At the GGA-PBEsol level, A15 niobium stannide (Pm-3n) (remark: doubtful) shows a density of electronic states g(E) within roughly 0.4 eV on either side of the Fermi level of 1.075 states/eV per atom.
According to DFT-LDA, a neutral O vacancy (site 3 of 3) in CrO3 (Ama2) (32-atom cell, O-rich) (remark: doubtful: it includes the strain energy of another functional's geometry) has a defect formation energy of 2.21 eV.
According to MACE-MPA-0 (machine-learned potential), CoNi4Al3Si2 (Amm2) has a transverse elastic wave velocity in the polycrystal of 2.904 km s⁻¹ and a Debye temperature derived from elastic moduli of 431.8 K.
According to HSE, the (001) surface of monoclinic NiP2 (C2/c) (9.7 Å film) (remark: doubtful) has a calculated E$_{gap}$ of 0.00 eV. In the lab, bulk NiP2 (C2/c) shows a band gap of 0.73 eV (optical absorption edge at room temperature).
According to RPBE, Mn at the Fe position (next to 4 B, 3 Co and 8 Fe) in Fe$_{3}$CoB$_{2}$ (Fmm2) (under +1.6% of biaxial strain in the (010) plane ({110} on the underlying tetragonal axes), 8.33% Mn) has a density of electronic states g(E) within roughly 0.4 eV on either side of the Fermi level of 0.758 states/eV per atom, a spin polarization near the Fermi level of -10.33 %, a total magnetization of the cell of 24.45 μ_B and a max. atomic spin moment m$_{s}$ of 1.928 μ_B.
According to HSE, a neutral Ge-on-Si antisite (site 3 of 4) in SiGe (P3m1) (32-atom cell) has a calculated widest gap in the density of states around E$_{F}$ of 0.877 eV and a calculated gap between the highest occupied and lowest unoccupied levels of 0.877 eV. When Si0.5Ge0.5 (alloy, amorphous) is measured, the optical gap is 1.43 eV (film, hydrogenated a-Si,Ge:H, about 50 at.% Ge, magnetron sputtered, Tauc plot).
According to rev-vdW-DF2, Ge substituting for As in RhAsI (P3m1) (1 in 9) has a density of electronic states g(E) within roughly 0.4 eV on either side of the Fermi level of 0.446 states/eV per atom.
At the PET-OMat-S (machine-learned potential) level, a neutral He interstitial in Sc$_{2}$BC$_{2}$ (I4/mmm) (25-atom cell, from the pure elements) shows a defect formation energy of 2.05 eV.
According to MACE-MPA-0 (machine-learned potential), ordered CsBr$_{0.5}$Cl$_{0.5}$ (R-3m) has a heat of formation of -1.99 eV per atom.
According to GGA-PBE, the (10-10) surface of ordered Sn$_{0.5}$Ge$_{0.5}$ (P-3m1) (11.3 Å film, hydrogen-capped) has a slab thickness between the outermost non-H nuclei of 9.182 Å and a d$_{min}$ (non-H atoms only) of 2.510 Å.
According to GGA-PBEsol, Ti$_{2}$AlN MAX phase has a unit-cell parameter a of 2.965 Å and a lattice constant c of 13.52 Å. Experimentally, it has a = 2.991, c = 13.619 Å (H phase).
At the LAK level, Mn$_{2}$Al$_{2}$PbGe (P4mm) (remark: doubtful: it includes the strain energy of another functional's geometry) shows a heat of formation of 0.30 eV per atom.
At the GGA-PBE level, Zn at the Cu position in C15 Be$_{2}$Cu (1 in 8) shows a density of electronic states g(E) within roughly 0.4 eV on either side of the Fermi level of 0.166 states/eV per atom.
According to GGA-PBEsol, Rb$_{4}$PCl (Pmn2$_{1}$) (remark: doubtful: the gap is so narrow that the bands may be crossed or inverted) has a calculated E$_{gap}$ of 0.08 eV.
According to PBE+D3(BJ), iridium ditelluride (C2/m) (under +0.75% of biaxial strain in the (11-20) plane) has a density of electronic states g(E) within roughly 0.4 eV on either side of the Fermi level of 0.531 states/eV per atom.
At the GGA-PBEsol level, the (001) surface of rock-salt calcium telluride (9.4 Å film) shows an avg. NN distance r$_{NN}$ of 3.105 Å, a height difference between the highest and lowest nuclei in the film of 6.430 Å and a minimum distance between any two atoms of 3.059 Å.
According to GGA-PBEsol, CoCuAl$_{4}$ (P4/mmm) has a unit-cell parameter a of 4.127 Å and a lattice constant c of 5.359 Å.
At the GGA-PBEsol level, the (100) surface of ordered Si$_{2.5}$Ge$_{1.5}$C (Imm2) (3.5 Å film) shows an avg. NN distance r$_{NN}$ of 2.019 Å, a height difference between the highest and lowest nuclei in the film of 3.227 Å and a minimum distance between any two atoms of 1.783 Å.
According to GGA-PBE, MnCo$_{2}$Ni (Pmm2) has a unit-cell parameter a of 2.517 Å, a unit cell dimension b of 3.501 Å and a lattice constant c of 5.033 Å.
According to HSE, a sheet of 1T-SnSe2 (P-3m1) (3 layers) has a calculated E$_{gap}$ of 1.26 eV. In the lab, bulk SnSe2 (P-3m1) shows a band gap of 1.02 eV.
According to r²SCAN, N at the C position (site 1 of 3) in tetratantalum hafnium pentacarbide (R-3m) (20% N) has a unit-cell parameter a of 3.179 Å, a lattice constant c of 38.72 Å, an average bond length at the dopant site (6 nearest neighbors) of 2.284 Å and a relative variation of the volume per atom of -0.484 %.
According to GGA-PBEsol, the (110) surface of rutile GeO2 (P42/mnm) (15.7 Å film) has an E$_{vac}$ − E$_{CBM}$ of 6.37 eV.
According to GGA-PBE, a neutral Ti-on-Ge antisite defect in ordered TiSi$_{0.5}$Ge$_{0.5}$ (C2/m) (32-atom cell) has a density of electronic states g(E) within roughly 0.4 eV on either side of the Fermi level of 0.705 states/eV per atom.
According to r²SCAN, the neutral O vacancy in delafossite silver aluminum oxide (R-3m) (28-atom cell) has an average outward relaxation of the first-neighbor shell around the defect of -0.062 Å and a maximum host-atom displacement of 0.516 Å.